Calculated properties

GGA-PBEsol run on Ba6Re2N6O (R-3) finished: Debye temperature (elastic) = 250.4 K
r²SCAN run on zinc gallium tin oxide (ZnGa2SnO6) (R3) finished: direction-averaged hole mass m_h (harmonic mean) = 1.977 m0, median optical excitation energy = 9.826 eV
optB88-vdW run on WMoS4 (P-6m2), P-6m2 order with 50% unlike pairs (remark: doubtful: it includes the strain energy of another functional's geometry) finished: E_f = -1.07 eV per atom
vdW-DF-C09 run on Ir-Cu compound IrCu7 (P4/mmm), shear strain of +5.4% between the [100] and [001] directions finished: electronic density of states near the Fermi level (within about 0.2 eV) = 0.451 states/eV per atom
PET-MAD-S 1.6+D3(BJ) (machine-learned potential) run on silver tetrathioarsenate (Pmn21), shear strain of +4.5% between the [100] and [010] directions finished: strain-induced change in total energy = 1.472 meV/atom, tangential stress = 0.486 GPa
r2SCAN+D3(BJ) run on zirconium(IV) selenide (R-3m) finished: calculated density = 5.261 g/cm^3, average distance from each atom to its closest neighbor = 2.690 Å, lattice constant a = 3.789 Å, c-axis lattice parameter = 18.98 Å, average nearest-neighbor distance at the 3-coordinate Se site = 2.690 Å [experiment: ZrSe2 (hexagonal, P-3m1): density = 5.48 g/cm³]
r2SCAN+D3(BJ) run on nickel disulphide (P63mc), ε_[11-20] = -3.6%, uniaxial finished: lattice constant a = 3.322 Å, c-axis lattice parameter = 10.24 Å, calculated density = 4.271 g/cm^3, average distance from each atom to its closest neighbor = 2.227 Å, shortest S nearest-neighbour distance = 2.226 Å, distance from S to its farthest first-shell neighbor = 2.252 Å [experiment: unstrained NiS2 (vaesite, pyrite type, Pa-3): density = 4.45 g/cm³ (X-ray density from cell)]
r²SCAN run on Co-Pd-Pt compound Co2Pd3Pt4 (C2/m) finished: magnetization M = 0.73 μB per atom
PET-OMat-S (machine-learned potential) run on MnAu2Sn (Fm-3m) finished: softest optical mode frequency at q = 0 (negative if unstable) = 74.00 cm-1
DFT-LDA run on calcium tin copper oxide (CaSn2Cu3O6) (P4mm) finished: V/N = 14.2 Å³/atom
HSE run on ditungsten nitride (P42/mnm) finished: E_f = 0.09 eV per atom [experiment: W2N (Fm-3m): formation enthalpy = -17.2 kcal/mol (298 K)]
r²SCAN run on Hf-V-Co compound Hf3VCo4 (P4/mmm), under biaxial strain of +1% in the (001) plane finished: electronic density of states near the Fermi level (within about 0.2 eV) = 0.411 states/eV per atom, spin polarization ratio near the Fermi energy = 66.92 %, maximum local spin moment = 1.450 μ_B, strain-induced change in total energy = 2.628 meV/atom, average in-plane normal stress (+ tensile, − compressive) = 2.786 GPa
r²SCAN run on titanium monosilicide (Cmmm) finished: bulk elastic modulus = 137 GPa
MS-PBEl run on V-Mo-Ru compound V6MoRu (P4/mmm) (remark: doubtful: it includes the strain energy of another functional's geometry) finished: E_f = -0.22 eV per atom
optB88-vdW run on GeSiC (P-3m1) (remark: doubtful: it includes the strain energy of another functional's geometry) finished: E_f = 0.08 eV per atom
LAK run on Cd5HgO6 (C2/m), +1.6% biaxial strain in the (001) plane finished: spectral reflectance at 589 nm = 20.57 %, index of refraction at 589 nm = 2.575, Im(ñ) at 589 nm = 0.432, index of refraction at 193 nm = 1.901, Im(ñ) at 193 nm = 1.011
vdW-DF-cx run on tungsten(IV) oxide (R3m) finished: bulk elastic modulus = 114 GPa
GGA-PBEsol run on zinc metavanadate (C2) finished: V/N = 13.1 Å³/atom [experiment: volume = 11.07 Å³/atom (diffraction)]
GGA-PBEsol run on Zn4HgS3Se2 (I-4m2) finished: softest optical mode frequency at q = 0 (negative if unstable) = 22.46 cm-1
r²SCAN run on Y-Cu-Au-Al compound Y6CuAuAl4 (I4/mmm) finished: bulk elastic modulus = 70 GPa
r2SCAN+rVV10 run on Ti-Ta-Al compound Ti4TaAl5 (P4/mmm), under biaxial strain of +1.6% in the (001) plane finished: electronic density of states near the Fermi level (within about 0.2 eV) = 0.747 states/eV per atom
MACE-MPA-0+D3(BJ) (machine-learned potential) run on Ir4Sb4TeS3 (R3) (remark: without LO-TO splitting) finished: highest Γ-point phonon frequency = 321 cm-1
LDA (VWN) run on yttrium iron germanide (YFe2Ge2) (I4/mmm) finished: magnetization M = 0.14 μB per atom
rVV10 run on C2H9N11O8 (C2/c), under 0.5 GPa pressure (remark: without LO-TO splitting) finished: highest Γ-point phonon frequency = 3487 cm-1